Simulation summary

We ran DFT-HSE06 on tetragonal zircon BVO [I4₁/amd] (+1.6% strain along [100], no Poisson relaxation) (remark: without LO-TO splitting) and found that its highest zone-center phonon frequency is 895 cm-1. When unstrained BiVO4 (I41/amd) is measured, the highest zone-centre phonon is 858 cm⁻¹ (Raman).
We ran MACE-MPA-0 (machine-learned potential) on CoB [Cmcm] (remark: without LO-TO splitting) and found that its highest zone-center phonon frequency is 671 cm-1.
When rhombohedral AsGa₄NP₂ [R3m] is calculated with PET-OMat-S (machine-learned potential) (remark: without LO-TO splitting), the highest zone-center phonon frequency is 552 cm-1.
We ran DFT-r2SCAN on Sn2O3 [P21/c] (remark: without LO-TO splitting) and found that its highest zone-center phonon frequency is 648 cm-1.
When monoclinic AsB₃PSb [Cm] (uniaxial [100] strain of +1.6%) is calculated with DFT-r2SCAN (remark: without LO-TO splitting), the highest zone-center phonon frequency is 743 cm-1.
We ran DFT-PBEsol on tetragonal intermetallic MgMoPt₆ [P4/mmm] (remark: without LO-TO splitting) and found that its highest zone-center phonon frequency is 286 cm-1.
We ran DFT-PBEsol on tetragonal lanthanum nickel arsenide LaNiAs [I4₁md] (remark: without LO-TO splitting) and found that its highest zone-center phonon frequency is 255 cm-1.
We ran DFT-HSE06 on α-quartz germania (+3% (0001) biaxial strain) (remark: without LO-TO splitting) and found that its highest zone-center phonon frequency is 977 cm-1. Measurements on unstrained GeO2 (P3121) find a highest zone-centre phonon of 960 cm⁻¹ (Raman).
When monoclinic Au₄LaSc₂Si₄Y [C2/m] is calculated with PET-OMAD-S (machine-learned potential) (remark: without LO-TO splitting), the highest zone-center phonon frequency is 351 cm-1.
We ran PET-OMat-S (machine-learned potential) on tetragonal intermetallic Ti₂WIn [P4/mmm] (uniaxial [110] strain of +3%) (remark: without LO-TO splitting) and found that its highest zone-center phonon frequency is 284 cm-1.
We ran Stillinger-Weber (force field) on Cd3ZnSe4 [Amm2] (+3.6% shear strain between [010] and [100]) (remark: without LO-TO splitting) and found that its highest zone-center phonon frequency is 303 cm-1.
When hexagonal hafnium zirconium titanium nitride Hf₂Zr₃TiN₆ [P6̄2m] is calculated with SevenNet-l3i5 (machine-learned potential) (remark: without LO-TO splitting), the highest zone-center phonon frequency is 725 cm-1.